First-principles data

| Crystal | Symmetry | Case | Theory | Remark | Computed band gap [eV] | experiment |
|---|---|---|---|---|---|---|
| ordered RbLiSe0.5S0.5 | P4mm | m/n superlattice, m = 1, n = 1 | r²SCAN | - | 3.19 | - |
| C1 Cr1 N1 Zr1 | P3m1 | - | HSE03 | - | 0.00 | - |
| TiSnO4 (titanium tin oxide) | I-4m2 | m/n superlattice, m = 1, n = 1 | GW (G0W0@PBE) | - | 4.09 | - |
| As1 Ga3 P1 Sb1 | Cm | - | HSE06@PBE | - | 1.12 | - |
| ordered PbS0.5Se0.5 | P3m1 | - | GGA-PBEsol | - | 0.00 | PbS0.5Se0.5 (alloy, Fm-3m): band gap 0.33 eV (300 K) |
| Al2 As3 Ga1 In3 Sb3 | Pmm2 | m/n superlattice, m = 1, n = 1 | r²SCAN | - | 0.32 | - |
| TaNb3Bi2P2 | Pmm2 | - | GGA-PBEsol | - | 0.00 | - |
| ordered CdS0.5Te0.5 | P-4m2 | - | PBE+D3(BJ) | - | 0.54 | - |
| ordered Mg0.5Cd0.5GeAs2 | I-4 | m/n superlattice, m = 1, n = 1 | GGA-PBE | doubtful: the gap is so narrow that the bands may be crossed or inverted | 0.11 | - |
| ZrSe2 | P-3m1 | - | revPBE | doubtful: so small a gap may close between the k-points | 0.05 | optical gap 1.2 eV (nominal composition, actually Se-deficient, optical measurements) |
| 3R-MoSe2 | R3m | - | HSE06@PBE | - | 1.15 | MoSe2 (3-layer polytype, R3m): optical gap 1.51 eV (nanostructure, 2 layers, photoluminescence) |
| C2 Hf1 Si1 | P6_3mc | - | GGA-PBE | - | 1.05 | - |